DFT results

[r²SCAN] Li2Zn3SnS6 in P-421m, (001) surface: ionization energy = 4.95 eV
[r²SCAN+rVV10] YSnF7 in P21: formation energy = -3.55 eV per atom
[PBEsol] ScTiC in F-43m: shear modulus = 66 GPa, Young's modulus = 165 GPa
[r²SCAN+U+rVV10] TlNi2GeO3(AsO4) in P31c: magnetic moment = 0.00 μB per atom
[r²SCAN] SrLaO2(O2) in Cm: formation energy = -2.53 eV per atom
[r²SCAN+rVV10] Na2CdSnSe4 in I-4: formation energy = -0.86 eV per atom
[r²SCAN] K2ZnNiO4 in P2/c: magnetic moment = 0.00 μB per atom
[r²SCAN] Fe6SiSb3 in P6_3/m: bulk modulus = 73 GPa
[r²SCAN+U] ordered Hf0.2Ti0.8O2 in P-42_1m: theoretical least direct gap = 2.53 eV
[r²SCAN+rVV10] ordered Mg0.5Hg0.25Zn0.25Se in I-42m, (102) slab: ionization energy = 6.14 eV
[r²SCAN] Cs2Zr3Nb6Sn4C6 in R-3: magnetic moment = 0.00 μB per atom
[r²SCAN] Ni2HfGa in Fm-3m, (111) slab, spin polarisation off: surface energy = 2.09 J/m²
[r²SCAN] Pt2FeAl in P4/mmm: volume = 14.1 Å³ per atom
[r²SCAN] Zr2GeSeS4 in P21/m, (100) surface: ionization energy = 5.58 eV
[BEEF-vdW] Ti2BC in Cmcm, compare: mixture: formation energy in BEEF-vdW = -0.835 eV per atom, spread of the formation energy over BEEF-vdW's ensemble = 0.114 eV per atom, spread of the energy above the mixture of its competing phases = 14 meV per atom, share of the ensemble in which it lies below the mixture of its competing phases = 0.00 %
[r²SCAN] SrRuSn2 in Cmcm, (112) slab: work function = 3.56 eV
[r²SCAN+D4] stibnite-type bismuth trisulfide: density = 6.75 g/cm³, energy above competing phases = -83 meV/atom; vs expt.: density 6.81 g/cm³ (bismuthinite, mineral, from specific gravity)
[r²SCAN+D4] BiCdO2Cl in P21/m: volume = 18.7 Å³ per atom; vs expt.: volume 18.65 Å³/atom (293 K, diffraction)
[r²SCAN+U] Mo9O26 in P2/c, (010) slab: adsorption energy of H2O on a metal or metalloid ion = -0.78 eV, adsorption energy of CO on a metal or metalloid ion = -0.34 eV, adsorption energy of CO on a metal or metalloid ion less that of H2O = 0.44 eV
[HSE06] Ba2ThZrO6 in P2_1/c: theoretical least direct gap = 5.45 eV, theoretical band gap with spin-orbit coupling = 5.20 eV
[r²SCAN] MnCu4O2 in R-3, (0001) surface: surface energy = 0.67 J/m²
[r²SCAN] Lu2Zn6Th2O6S7 in P-4m2, neutral vacancy on the O sublattice, O-rich chemical potentials: formation energy = 7.03 eV
[HSE06] RbCu2TaTe4 in Ama2: theoretical band gap = 1.78 eV
[r²SCAN] KBTeO5 in Pna2_1: electronic permittivity by r2SCAN = 3.22